Simulation summary

NiGaSe₂ in P-4m2, external pressure of 3 GPa / PBEsol / density of states within about 0.2 eV of the Fermi level 0.611 states/eV per atom / mean Fermi velocity 3.240 10⁵ m/s
Ti₄AsSb₂Bi in P2/m, lattice parameters set to Sc₄AsSb₂Bi values / MS-B86bl / density of states within about 0.2 eV of the Fermi level 0.806 states/eV per atom
antiperovskite tetracobalt nitride, +1% uniaxial strain parallel to [001] / PBEsol / density of states within about 0.2 eV of the Fermi level 1.349 states/eV per atom / spin polarisation near the Fermi level -78.94 % / largest spin moment on one atom 1.902 μB / magnetocrystalline anisotropy (positive for an easy axis) -0.006 meV/atom / magnetocrystalline anisotropy per volume (positive for an easy axis) -0.095 MJ/m³ / orbital moment of the most magnetic element 0.064 μB; vs experimental value: Co4N (Pm-3m): ordered moment 1.75 μB (film, for Co, 17 K, polarised neutron reflectivity at 0.5 T)
ZrTiGeSi3 in C2, +2.4% uniaxial strain along [001] / revTPSS / density of states within about 0.2 eV of the Fermi level 0.369 states/eV per atom